Fe3Pt4Ga (Pmmm), (111) surface
functional: r²SCAN
surface energy per unit area: 1.77 J/m2

ReCrSr$_{2}$O$_{6}$ (Fm$\bar{3}$m, No. 225), neutral O vacancy (V$_\text{O}$)
functional: r²SCAN
change in net magnetic moment per vacancy: 0.00 μ_B

half-Heusler TiPtSn (F-43m), start: r²SCAN
functional: G0W0 from r2SCAN
lowest direct E$_{g}$^QP (G0W0 from r2SCAN): 1.72 eV
difference between the direct and fundamental band gaps (G0W0 from r2SCAN): 0.73 eV

Zn$_{3}$TeSe$_{2}$ (Cc, No. 9)
functional: HSE
calculated band gap: 2.27 eV

Pd6Ag3Ge (C2/m)
functional: r²SCAN
enthalpy of formation: -0.19 eV atom⁻¹

calcium ferrite-type Al$_{2}$MgO$_{4}$ (Pnma, No. 62)
functional: r²SCAN
enthalpy of formation: -3.17 eV atom⁻¹
lab value: Al2MgO4 (Fd-3m): formation enthalpy = -2299 kJ/mol, or -3.404 eV/atom (298 K, NIST-JANAF thermochemical tables)

ReZrP (Pnma, No. 62)
functional: r²SCAN
magnetic moment: 0.00 μB/atom

AlLa$_{3}$O$_{6}$ (Cmc2$_{1}$, No. 36), (110) surface plane
functional: band alignment in G0W0 (on r2SCAN's bands)
ionisation potential of the most stable crystal face from one-shot GW: 6.12 eV
depth of the G0W0 quasiparticle conduction band edge below the vacuum level: -0.75 eV

Os$_{3}$Pa (Pm$\bar{3}$m, No. 221)
functional: r2SCAN+rVV10
modulus of elasticity in shear: 119 GPa
E-modulus: 314 GPa

ZnP (Pbca, No. 61)
functional: r2SCAN+rVV10
calculated band gap: 0.99 eV

NbU$_{3}$C$_{4}$ (Pm$\bar{3}$m, No. 221)
functional: r2SCAN+rVV10
average volume per atom: 14.0 Å³ per atom

Ta$_{8}$ScLa$_{7}$O$_{8}$N$_{16}$ (P1, No. 1), (2$\bar{1}$0) surface plane
functional: r²SCAN
surface energy per unit area: 1.46 J/m2

Zn$_{2}$CdMgO$_{4}$ (Pmn2$_{1}$, No. 31)
functional: r²SCAN
remark: no self-trapped carrier was found
hole self-trapping energy: 0.00 eV

Ni$_{2}$CdTeO$_{6}$ (R3, No. 146)
functional: r2SCAN+U
mass density: 6.66 g/cm3
energy above the lowest-energy combination of other phases: 8 meV atom⁻¹

Hg2SiTe4 (I-4)
functional: r2SCAN+rVV10
mass density: 6.94 g/cm3
energy above the lowest-energy combination of other phases: -18 meV atom⁻¹
cohesive energy: 2.46 eV atom⁻¹

NdNiSnH (Pnma)
functional: r2SCAN+rVV10
average volume per atom: 16.5 Å³ per atom

monoclinic In$_{2}$Ge$_{2}$O$_{7}$
functional: r²SCAN
enthalpy of formation: -1.84 eV atom⁻¹

CdCuAgSiS$_{4}$ (I$\bar{4}$, No. 82)
functional: r²SCAN
mass density: 4.44 g/cm3
energy above the lowest-energy combination of other phases: 11 meV atom⁻¹
cohesive energy: 3.64 eV atom⁻¹

GaAl2N3 (Cm)
functional: HSE
magnetic moment: 0.00 μB/atom

schafarzikite-type ZnSb$_{2}$O$_{4}$
functional: r²SCAN
static dielectric constant: 10.8

wolframite NbInO$_{4}$
functional: r²SCAN
magnetic moment: 0.00 μB/atom

Pb4ZnTiNb2O12 (Pm)
functional: HSE
calculated band gap: 2.81 eV

Ag16Ga8Al7SbTe32 (I-4)
functional: GGA-PBEsol
enthalpy of formation: -0.23 eV atom⁻¹

GaTa$_{2}$N (P6$_{3}$/mmc, No. 194), Al in dilute solid solution
functional: r²SCAN
enthalpy of dissolution per Al atom: -0.27 eV
aluminum solution energy E$_{sol}$ at saturation: 0.82 eV
volume change per Al solute atom: 0.2 Å3